Computed values

Crystal	Symmetry	System	Method	Remark	Result	experimental value
trigonal C2 Si1 Ti1	P3m1	(11-20)-oriented surface, 8.1 Å slab	PBE	doubtful: it includes the strain energy of another functional's geometry	surface energy 1.94 J/m²	-
cubic Al1 Fe2 Si1	Fm-3m	-	PBEsol	-	density of states within about 0.2 eV of the Fermi level 0.776 states/eV per atom; mean Fermi velocity 3.211 10⁵ m/s	-
monoclinic C5 Hf1 Nb2 Ta2	Cm	-	r2SCAN	-	volume 11.4 Å³ per atom	-
tetragonal N1 Zr2	P42/mnm	(100)-oriented surface, 13.4 Å slab	PBEsol	-	surface energy 2.63 J/m²	-
MgCdS2	P3m1	(11-20) surface, 8.2 Å film	WC	-	ionization potential 6.32 eV	-
cesium hexaiodostannate double perovskite	-	(111)-oriented surface, 7.0 Å slab	AM05	doubtful: it includes the strain energy of another functional's geometry	surface energy 0.05 J/m²	-
rhombohedral ordered Ga0.2Al0.8P0.6Sb0.4	R3m	(11-20)-oriented surface, 4.1 Å slab	PBEsol	-	surface energy 0.55 J/m²	-
hexagonal C2 Si1 W1	P63mc	Bi_Si defect, doped with 12.5% bismuth	LDA	-	density of states within about 0.4 eV of the Fermi level 0.354 states/eV per atom	-
hexagonal Fe3Ge	-	-	PBEsol	-	net moment 1.55 μB per atom	saturation moment per atom = 1.65 μB (ε (hexagonal))
cubic C4 Nb1 W3	Pm-3m	-	PET-MAD-S 1.6 (machine-learned potential)	-	volume 10.6 Å³ per atom	-
ordered Mg0.5Zn0.5O	-	(110)-oriented film, around 8 Å thick, {100} surface in the parent cubic setting, substitutional Be on the outermost Zn sites	PBEsol	-	mean distance to the nearest neighbour 1.938 Å; height between the outermost atoms 6.302 Å; distance from a replaced site to the nearest atom of the rest of the film 1.623 Å	-
BaSrZrGeO6	F-43m	neutral Sr vacancy, 40-atom cell, from the pure elements	MACE-MPA-0+D3(BJ) (machine-learned potential)	-	defect formation energy 7.42 eV	-
monoclinic Li3 N4 Na1 Nb1 Sc1	Pm	-	PET-OMat-S (machine-learned potential)	-	energy of formation -0.87 eV per atom	-
tetragonal C2 Ti1 V1	P4/mmm	(110)-oriented surface, 4.2 Å slab	PBEsol	-	work function 3.84 eV	-
monoclinic ordered In0.8Ga0.2P0.6As0.4	Cm	V_In^{×} defect (next to 3 As and 1 P), 30 atoms per supercell	PBE	-	mean outward shift of the defect site's first shell of neighbours -0.330 Å; largest shift of a host atom 0.373 Å	-
Mo6PtAl	Pm-3	Cu substituting for Pt, 1 in 4	PBEsol	-	substitution energy 1.38 eV	-
4H-niobium diselenide	-	two-dimensional crystal, 3-layer stack	PBE+D3(BJ)	-	work function 5.57 eV	NbSe2 (P63/mmc): work function = 5.9 eV
Heusler LiNi2Sn	-	(110)-oriented surface, 6.4 Å slab	PBE	-	work function 4.12 eV	-
In2Al2P3As	R3m	-	r2SCAN	-	lattice constant a 4.057 Å; lattice constant c 39.75 Å	-
monoclinic ordered Hf0.5Ti0.5O2	C2/m	(100)-oriented surface, 15.1 Å slab	rSCAN	-	electron affinity 3.73 eV	-
hexagonal C2 N2 Nb3 Ti1	P-6m2	(11-20)-oriented surface, 6.1 Å slab	PBE	-	mean distance to the nearest neighbour 2.059 Å; distance between the film's outermost nuclei 4.512 Å; shortest distance between two atoms 1.938 Å	-
orthorhombic ordered Hf0.25Zr0.5Ti0.25O2	C222	vanadium-on-zirconium substitution, doped with 25% vanadium	PBEsol	-	lattice constant a 5.502 Å; lattice constant b 10.30 Å; lattice constant c 5.513 Å; mean distance from the doped site to its 6 nearest neighbours 1.960 Å; change in volume per atom -2.825 %	-
orthorhombic ordered W0.5Mo0.5O2	Cmmm	-	PBEsol	-	volume 10.9 Å³ per atom	-
PbCdSnTe3	P3m1	neutral Te vacancy (next to 3 Pb and 3 Sn), 24-atom cell, from the pure elements	rSCAN	doubtful: it includes the strain energy of another functional's geometry	defect formation energy 2.09 eV	-
ordered BiSbSe0.5Te2S0.5	-	two-dimensional crystal	LDA	doubtful	electron affinity 5.11 eV	-
orthorhombic ordered In0.5Ga0.5N	Pmn21	-	RPBE	doubtful: it includes the strain energy of another functional's geometry	energy of formation 0.01 eV per atom	-
beta-AgMgSb	-	(100)-oriented surface, 11.1 Å slab	PBE+D3	doubtful: it includes the strain energy of another functional's geometry	surface energy 0.74 J/m²	-
monoclinic Ag1 Cu4 Ni1	Cm	-	EAM (force field)	doubtful: it relaxed to a cell whose proportions differ from the given one's by over 8%	volume 12.9 Å³ per atom	-
tetragonal ordered PbS0.25Se0.75	P4/mmm	(110)-oriented surface, 15.1 Å slab	r2SCAN+rVV10	-	electron affinity 3.65 eV	-
trigonal C1 Hf2 N2 Ti1	P-3m1	V_Ti^{×} defect, 24 atoms per supercell	LDA	-	density of states within about 0.4 eV of the Fermi level 0.205 states/eV per atom	-
4H-SiC	P63mc	(10-10) surface, 5.3 Å film, hydrogen-capped	PBEsol	-	surface energy relative to the bulk and H2 molecules -0.030 J/m²	-
tetragonal Ga1 Ge1 Mn1	P4/nmm	(001)-oriented surface, 11.7 Å slab	PBE	doubtful	spin polarisation near the Fermi level 4.96 %	-